DFT results

| Compound | Space group | Case | lab value | Theory | Remark | Result |
|---|---|---|---|---|---|---|
| LuAlO3 | C2/m | - | - | PBE0@PBE | - | calculated smallest direct gap 6.782 eV |
| ordered MoS0.25Se1.75 | Pm | uniaxial strain ε = +2% along [100] | - | PBE0@PBE | - | calculated band gap 1.96 eV |
| Ru5Co | P-3m1 | - | - | r²SCAN | - | net moment 0.27 μB per atom |
| ScMn6Sn6 | P6/mmm | spin polarisation off | - | GGA-PBE | doubtful | density of states within about 0.4 eV of the Fermi level 1.594 states/eV per atom |
| HfNb3O8 | P-42m | - | - | PW91 | - | density of states within about 0.4 eV of the Fermi level 0.697 states/eV per atom |
| tungsten disulphide | - | freestanding sheet, uniaxial strain εxx = +1.5%, x ∥ shortest lattice vector | - | WC | - | energy relative to the unstrained cell 2.706 meV/atom; uniaxial stress, positive in tension 2.062 N/m |
| nickeline (nickel monoarsenide) | - | +1% (10-10) biaxial strain | unstrained NiAs (niccolite, P63/mmc): band gap = 0 eV (metallic, no gap) | r²SCAN | - | calculated band gap 0.00 eV |
| ordered Ge0.5Si2.5N4 | Pm | -1.5% (001) biaxial strain | - | GGA-PBEsol | - | volume 10.6 Å³ per atom |
| Be2Zn2S3Se | P3m1 | - | - | GGA-PBEsol | - | elastic constant C13 44.32 GPa; elastic constant C33 173.2 GPa; elastic constant C44 37.16 GPa; Poisson's ratio (Hill average) 0.277; longitudinal speed of sound in a polycrystal 6.011 km/s; transverse speed of sound in a polycrystal 3.336 km/s |
| Mo2WS9 | P-3m1 | - | - | HSE | - | calculated band gap 0.00 eV |
| WGeSi | Cmcm | -0.8% uniaxial strain along [100] | - | LDA | - | density of states within about 0.2 eV of the Fermi level 0.156 states/eV per atom; energy relative to the unstrained cell 1.321 meV/atom; uniaxial stress, positive in tension -3.653 GPa |
| YNbO4 | P21 | +2.25% uniaxial strain along [001] | unstrained YNbO4 (C2/c): volume = 12.36 Å³/atom (diffraction) | GGA-PBEsol | - | volume 11.9 Å³ per atom |
| Fe2PCl | P4mm | +2% strain along [110], no Poisson relaxation | - | LDA | - | density of states within about 0.2 eV of the Fermi level 0.783 states/eV per atom; mean Fermi velocity 2.244 10⁵ m/s; spin polarisation near the Fermi level -28.65 %; largest spin moment on one atom 2.021 μB |
| Mg2CdZnO4 | Cm | - | - | GGA-PBE | - | volume 13.3 Å³ per atom |
| SnPbZr2O6 | Pmm2 | - | - | GGA-PBE | - | density 6.733 g/cm³; mean distance to the nearest neighbour 2.130 Å; lattice constant a 4.130 Å; lattice constant b 8.305 Å; lattice constant c 4.346 Å; mean distance from the Sn site to its 12 nearest neighbours 2.963 Å |
| Pb2HfZrO6 | Fm-3m | - | - | SevenNet-0 (machine-learned potential) | without LO-TO splitting | top optical phonon 806 cm⁻¹ |
| 2H-copper indium oxide | - | uniaxial strain ε = +2% along [0001] | unstrained CuInO2 (3-layer polytype, R-3m): highest zone-centre phonon = 678 cm⁻¹ (powder, Raman) | GGA-PBEsol | without LO-TO splitting | top optical phonon 681 cm⁻¹ |
| KAlTe2 | I4/mcm | -2% (001) biaxial strain | - | GGA-PBEsol | - | static permittivity 9.8 |
| InGaAsSb | Pmm2 | - | - | LDA | - | energy of formation -0.16 eV per atom |
| MgSn5O6 | Pm | at 7.5 gigapascals | - | r²SCAN+D3(BJ) | - | mean electron mass 0.52 electron masses |
| ordered Zr0.5Ti0.5Ge | P-6m2 | input structure in space group P3m1 | - | vdW-DF-cx | - | volume 18.8 Å³ per atom |
| Li4Co4PAs3 | Amm2 | - | - | GGA-PBEsol | - | density 5.329 g/cm³; mean distance to the nearest neighbour 2.379 Å; lattice constant a 3.664 Å; lattice constant b 7.336 Å; lattice constant c 12.04 Å; mean distance from the Co site to its 4 nearest neighbours 2.287 Å |
| GeTi2O6 | C2 | - | - | HSE | - | calculated band gap 5.56 eV |
| CdCl2 | R-3m | - | volume = 24.94 Å³/atom (diffraction) | LDA | - | volume 23.4 Å³ per atom |
| LaRe2SiC | Cmcm | - | - | GGA-PBE | - | density of states within about 0.2 eV of the Fermi level 0.498 states/eV per atom |
| MnFe5Ni6 | P4/mmm | - | - | WC | - | calculated band gap 0.00 eV |
| Ta3Mo2CrN6 | P3m1 | - | - | GGA-PBEsol | - | density of states within about 0.4 eV of the Fermi level 0.435 states/eV per atom |
| Ba2ZrTiO6 | Amm2 | +2% (100) biaxial strain | - | PET-MAD-S 1.6+D3(BJ) (machine-learned potential) | without LO-TO splitting | top optical phonon 727 cm⁻¹ |
| lanthanum aluminum oxide | P6_3/mmc | - | - | MACE-MPA-0 (machine-learned potential) | - | energy relative to the Pm-3m structure 227.9 meV/atom |
| Hf2ZrNbO8 | P2 | - | - | MACE-MPA-0 (machine-learned potential) | - | volume 14.2 Å³ per atom |
| LiMoSe2 | R-3m | - | - | LAK | doubtful: it includes the strain energy of another functional's geometry | energy of formation -0.54 eV per atom |
| SnC2O6 | C2 | - | - | GGA-PBEsol | - | calculated band gap 2.68 eV |